Calculations on CdI2-type hafnium diselenide with PET-MAD-S 1.6+D3(BJ) (machine-learned potential) (remark: without LO-TO splitting) yield a top zone-centre optical mode of 229 cm⁻¹.

In the lab, CClN (Pmmn) at ambient pressure shows a highest zone-centre phonon of 2210 cm⁻¹ (polycrystal, 78 K, Raman). With HSE06+D3, we obtain for orthorhombic CClN (space group Pmmn, orthorhombic) (under 6 GPa) (remark: without LO-TO splitting) a top zone-centre optical mode of 2374 cm⁻¹.

With DFT-r2SCAN, we obtain for NbSi (space group Pnma) a lowest zone-center optical phonon frequency (negative if imaginary) of 129.2 cm⁻¹.

With MACE-MPA-0+D3(BJ) (machine-learned potential), we obtain for triclinic RhO2F6 (space group P-1, triclinic) (under 4 GPa) a lowest zone-center optical phonon frequency (negative if imaginary) of 77.00 cm⁻¹.

Calculations on GaAl2PBi2 (space group P3m1) (on the lattice of GaAl2PSb2) with MS2 yield a density of states within about 0.2 eV of the Fermi energy of 0.072 states/eV per atom.

With MEAM (force field), we obtain for monoclinic MnCoNi10 (space group C2/m, monoclinic) a shear modulus (VRH average) of 85.27 GPa, a polycrystalline Young's modulus (Hill) of 222.1 GPa, a highest Γ-point phonon frequency of the simulation cell of 320.1 cm⁻¹, a formation energy referenced to the Cmmm phases of MnNi5 and CoNi5 of 0.960 meV/atom, a νH of 0.302 and a longitudinal wave velocity of the polycrystalline aggregate of 5.858 km/s.

Calculations on tetragonal PdAg8 (space group I4/mmm, tetragonal) with DFT-r2SCAN (remark: doubtful: the k-mesh, or the interpolation on it, may be too coarse) yield a lattice parameter a of 8.683 Å and a unit-cell parameter c of 4.049 Å.

Calculations on K2TlI3 (space group Immm) with DFT-r2SCAN yield a low-frequency dielectric constant of 9.

Calculations on HfV2C2 (space group R-3m) with AM05 yield an enthalpy of formation of -0.6 eV atom⁻¹.

Calculations on orthorhombic Sc3As2S (space group Immm, orthorhombic) (under 10 GPa) with MS-B86bl yield a calculated energy gap of 0.0 eV.

Calculations on Mg3ZnGe2O8 (space group Cm) with DFT-r2SCAN yield a CBM effective mass of 0.32 mₑ.

With DFT (LDA), we obtain for tetragonal Pt4GeSi (space group P4/mmm, tetragonal) a density of states within about 0.2 eV of the Fermi energy of 0.278 states/eV per atom.

With DFT-PBEsol, we obtain for tetragonal HfCuGe (space group P4/nmm, tetragonal) an atomic volume of 16 A^3/atom.

With DFT-PBEsol, we obtain for tetragonal LaRhNiGa2 (space group I-4m2, tetragonal) (lattice parameters set to SrRhNiGa2 values) an ab-plane electron-phonon resistivity at 300 K of 59.90 μΩ·cm, a ρph(300 K) along c of 20.11 μΩ·cm, an EPC constant λ of 0.608 and a conduction-electron mean free path at 300 K of 4.027 nm.

Calculations on tetragonal ZrCo2As2 (space group I4/mmm, tetragonal) with DFT-r2SCAN yield a density of states within about 0.2 eV of the Fermi energy of 0.369 states/eV per atom, a spin polarization near EF of -13.44 % and a largest single-site spin moment (m_max) of 0.776 μB.

With DFT (LDA), we obtain for cubic Co2AlSi (space group Fm-3m, cubic) ((110) in-plane biaxial strain of +0.8%) a net magnetic moment μ of 0.2 μB/atom.

With PET-OMat-S (machine-learned potential), we obtain for ZrIrGa5 (space group P4/mmm) a lowest zone-center optical phonon frequency (negative if imaginary) of 88.15 cm⁻¹.

With DFT (LDA), we obtain for rhombohedral Al4PAs2Sb (space group R3m, rhombohedral) (under 3 GPa) an atomic volume of 23 A^3/atom.

With mBEEF, we obtain for triclinic Sc4LiMg (space group P-1, triclinic) (remark: doubtful: the cells may differ in a second way, such as a distortion that only some of them made, so their differences needn't come from the stated change) a density of states within about 0.4 eV of the Fermi energy of 1.114 states/eV per atom.

Calculations on tetragonal ScPtPd2 (space group P4/mmm, tetragonal) with mBEEF yield a density of states within about 0.2 eV of the Fermi energy of 0.707 states/eV per atom and a Fermi velocity averaged over the Fermi surface of 3.842 10⁵ m/s.

With rMS-RPBEl, we obtain for tetragonal Mo3Si2 (space group P4/mbm, tetragonal) an enthalpy of formation of -0.2 eV atom⁻¹.

With TM, we obtain for YLuV2Se8 (space group I-4) (+1.5% biaxial strain in the (001) plane, other dimensions held) a strain energy of 5.238 meV/atom and an average in-plane normal stress (+ tensile, − compressive) of 2.255 GPa.

With HISS+SOC, we obtain for CsCP (space group R3m) an elastic Debye temperature θD of 97.57 K.

Calculations on triclinic MgBeSnPbP2As2 (space group P1, triclinic) with DFT (LDA) (remark: doubtful: it includes the strain energy of another functional's geometry) yield an enthalpy of formation of -0.1 eV atom⁻¹.

With DFT-r2SCAN, we obtain for monoclinic Sn2STe (space group Cm, monoclinic) an atomic volume of 29 A^3/atom.

With SG4, we obtain for orthorhombic BaSrMgAs2 (space group Cmc2_1, orthorhombic) (under 2 GPa) a calculated energy gap of 0.7 eV.

Calculations on triclinic GaAlSTeSe (space group P1, triclinic) with MS2 yield a calculated energy gap of 2.4 eV.

With DFT-r2SCAN, we obtain for orthorhombic InGaAsBi (space group I2_12_12_1, orthorhombic) (remark: without LO-TO splitting) a top zone-centre optical mode of 221 cm⁻¹.

Calculations on monoclinic BaSrAu2Sn (space group C2, monoclinic) with rev-vdW-DF2 yield a calculated energy gap of 0.0 eV.

With WC, we obtain for ScCuIn (space group F-43m) a density of states within about 0.2 eV of the Fermi energy of 1.159 states/eV per atom and a Fermi velocity averaged over the Fermi surface of 2.735 10⁵ m/s.

In experiments on unstrained SiC (3C, F-43m), the smallest direct gap is 6.0 eV (298 K). With HISS, we obtain for 3C-silicon carbide (space group F-43m, cubic) ((111) in-plane biaxial strain of +1.5%) a calculated direct band gap of 6.289 eV.

Calculations on hexagonal TiVAlN (space group P-6m2, hexagonal) with DFT-PBEsol yield a C33 of 336.0 GPa, a C44 of 143.0 GPa, a νH of 0.208, a longitudinal wave velocity of the polycrystalline aggregate of 8.527 km/s, a polycrystalline transverse sound velocity of 5.179 km/s and an elastic Debye temperature θD of 741.9 K.